Crystal & Symmetry & System & observed & Theory & Remark & Enthalpy of formation [eV atom⁻¹] \\
\hline
SrMgNiPdSi2 & #13 & 2 + 2 superlattice & - & SevenNet-0 (machine-learned potential) & - & -0.57 \\
BaGaBi & #156 & - & - & DFT-r2SCAN & - & -0.74 \\
Na2NiCuAs2 & #187 & - & - & AM05 & - & -0.16 \\
Ba3Sr3Sn2O2 & #166 & 2 + 2 superlattice & - & DFT (LDA) & - & -1.80 \\
Nb6InSn & #200 & 1 + 1 superlattice & - & DFT-PBEsol & - & -0.12 \\
HfTiCo2B6 & #38 & 1 + 1 superlattice & - & DFT-r2SCAN & - & -0.70 \\
Cu3AsSe4 & P-43m & - & Cu3AsSe4 (I-42m): formation enthalpy = -150 kJ/mol (at 298 K, by electromotive force measurements) & DFT-HSE06 & doubtful: it includes the strain energy of another functional's geometry & -0.21 \\
Co2AsTe2 & - & isolated sheet & - & DFT (LDA) & doubtful: it includes the strain energy of another functional's geometry & -0.25 \\